When orthorhombic NbWO₅ in Amm2 ((001) biaxial strain, ε = -2.4%) is calculated with DFT (PBEsol), the density of states within about 0.2 eV of the Fermi energy is 0.418 states/eV per atom, the strain energy E_s is 25.52 meV per atom and the average in-plane normal stress (+ tensile, − compressive) is -12.50 GPa.
When tetragonal ZnBAlS₄ in I4̄ is calculated with DFT-LDA, the E_form is -0.9 eV per atom.
When Co in Fm-3m is calculated with rSCAN, the density of states within about 0.2 eV of the Fermi energy is 0.696 states/eV per atom, the mean Fermi velocity ⟨v_F⟩ is 5.224 10⁵ m/s, the spin polarization P close to the Fermi level is -63.25 % and the maximum local spin moment is 1.934 μB. Experiment gives Co (cubic close-packed (fcc), nanocrystalline, Fm-3m) an ordered moment of 1.8 μB (film, 21.6 nm, for Co, 300 K, SQUID magnetometry).
When orthorhombic Fe₂Co₃Pt₃ in Fmmm is calculated with EAM (force field), the Hill shear modulus is 53.54 GPa and the Young's modulus E in the Hill approximation is 147.5 GPa.
When monoclinic Ga₄N₃F₃ in C2 is calculated with SevenNet-0 (machine-learned potential), the E_form is -1.1 eV per atom.
We ran DFT-LDA on trigonal WTi₃N₄ in P3̄m1 and found that its calculated bandgap is 0.0 eV.
When epsilon-titanium(II) hydride ((110) biaxial strain, ε = +1%) is calculated with DFT (PBEsol), the density of states within about 0.2 eV of the Fermi energy is 0.412 states/eV per atom, the mean Fermi velocity ⟨v_F⟩ is 2.258 10⁵ m/s, the strain energy E_s is 0.357 meV per atom and the average in-plane normal stress (+ tensile, − compressive) is 0.496 GPa.
We ran DFT (PBEsol) on In3PAs2 in I-4m2 and found that its cell volume per atom is 27 A^3/atom.
When LuGaPb in Imma is calculated with MACE-MPA-0 (machine-learned potential), the Hill shear modulus is 16.49 GPa and the Young's modulus E in the Hill approximation is 43.23 GPa.
When monoclinic YScN₂ in Cm is calculated with LAK (remark: doubtful: it includes the strain energy of another functional's geometry), the total energy with respect to the C2/m-ordered phase is -4.057 meV per atom.
We ran rev-vdW-DF2 on BaGeCl4 in P4/nmm and found that its a-axis lattice constant is 5.211 Å, its cell parameter along the c axis is 11.80 Å, its density ρ is 3.646 g/cm3 and its mean distance to the closest neighbouring atom is 2.720 Å.
We ran r2SCAN meta-GGA on monoclinic Ga₆P₄SbAs in Cm (remark: without LO-TO splitting) and found that its highest phonon wavenumber at q = 0 (without LO–TO splitting) is 377 cm^-1.
We ran DFT (PBEsol) on hexagonal scandium(III) nitride (ScN) in P6₃mc (lattice fixed to that of GaN) and found that its C11 is 345.9 GPa, its C12 is 308.5 GPa, its C13 is 322.0 GPa, its C33 is 251.1 GPa and its C44 is 29.32 GPa.
We ran DFT (PBE) on orthorhombic Sr₂Ca₂Bi₂O in Imm2 and found that its reciprocal of the direction-averaged inverse hole effective mass is 0.171 m₀.
When GaAl2B2N5 in R3m (-3.6% uniaxial strain along [0001]) is calculated with DFT (PBE), the softest optical mode frequency at q = 0 (negative if unstable) is 112.0 cm^-1, the orientationally averaged electronic relative permittivity ε_r,∞ is 4.980, the n_∞ (orientational average) is 2.232 and the birefringence Δn (n_e − n_o) is -0.086.
We ran EAM (force field) on trigonal WCoCu in P3₁12 and found that its bulk modulus K is 230 GPa.
When rhombohedral InScO₃ in R32 is calculated with SCAN (remark: doubtful), the reciprocal of the direction-averaged inverse hole effective mass is 1.447 m₀.
When wurtzite lithium iodide ((0001) biaxial strain, ε = -1.2%) is calculated with DFT (PBE), the a-axis lattice constant is 4.511 Å, the cell parameter along the c axis is 7.476 Å, the density ρ is 3.374 g/cm3, the mean distance to the closest neighbouring atom is 2.772 Å, the shortest I nearest-neighbour distance is 2.772 Å and the d_max from I to its first coordination shell is 2.789 Å. Experiment gives LiI (P63mc) a = 4.514, c = 7.311 Å (film, X-ray diffraction). Experiment gives unstrained LiI (Fm-3m) a density of 4.1 g/cm³.
When monoclinic Ga₂AlBAs₄ in Pm is calculated with PBE+D3(BJ), the cell volume per atom is 20 A^3/atom.
We ran PET-MAD-S 1.6 (machine-learned potential) on rhombohedral Pb₂SSe in R3̄m (-1.5% strain applied along the [11̄00] axis) and found that its softest optical mode frequency at q = 0 (negative if unstable) is 45.73 cm^-1.
When a sheet of MoS2 (+1.6% uniaxial strain in its plane, at right angles to a shortest lattice vector, other dimensions held) is calculated with DFT (PBEsol), the mean distance to the closest neighbouring atom is 2.393 Å, the vertical height h between the lowest and highest atoms is 3.100 Å, the shortest Mo nearest-neighbour distance is 2.393 Å and the d_max from Mo to its first coordination shell is 2.404 Å.
We ran DFT-LDA on orthorhombic tritungsten carbide (W₃C) in Pnma and found that its density of states within about 0.4 eV of the Fermi energy is 0.457 states/eV per atom.
When monoclinic SnSSe in Cm ((001) biaxial strain, ε = -1%) is calculated with PBE+D3(BJ), the reciprocal of the direction-averaged inverse hole effective mass is 0.418 m₀, the strain energy E_s is 1.198 meV per atom and the average in-plane normal stress (+ tensile, − compressive) is -0.782 GPa.
When trigonal Ti₄Nb₂CN₅ in P3̄m1 is calculated with MS2 (remark: doubtful: it includes the strain energy of another functional's geometry), the E_form is -1.4 eV per atom.
We ran revPBE+D3(BJ) on monoclinic Mg₅Zn in P2/m (remark: doubtful) and found that its density of states within about 0.4 eV of the Fermi energy is 0.346 states/eV per atom.
We ran SevenNet-l3i5 (machine-learned potential) on monoclinic InGa₃N₂As₂ in Pm (remark: without LO-TO splitting) and found that its highest phonon wavenumber at q = 0 (without LO–TO splitting) is 400 cm^-1.
We ran DFT (PBEsol) on SrBaMn2O5 in Pmmm and found that its net magnetic moment μ is 0.8 Bohr magnetons per atom.
When cubic yttrium(III) nitride (YN) in Fm3̄m (lattice fixed to that of ScN) is calculated with DFT (PBE), the Hill shear modulus is 188.0 GPa, the Young's modulus E in the Hill approximation is 487.1 GPa, the C11 is 856.8 GPa, the C12 is 167.2 GPa, the C44 is 122.2 GPa and the VRH Poisson's ratio is 0.296.
We ran GFN1-xTB (tight binding) on trigonal SnSi₅C₆ in P3m1 (+2.4% axial strain along [0001] at fixed cross-section) and found that its reciprocal of the direction-averaged inverse hole effective mass is 1.159 m₀, its strain energy E_s is 8.519 meV per atom and its uniaxial stress σ (positive in tension) is 9.629 GPa.
We ran HSE06@PBE on monoclinic Sn₂PtS₅Se in Cm ((100) biaxial strain, ε = +2%) and found that its calculated bandgap is 1.5 eV.
We ran LAK on PrP in Fm-3m and found that its cell volume per atom is 27 A^3/atom. In the lab, it shows a volume of 25.86 Å³/atom (diffraction).
We ran PET-OMat-S (machine-learned potential) on HfZrFe2Al2 in P-62m and found that its softest optical mode frequency at q = 0 (negative if unstable) is 69.25 cm^-1.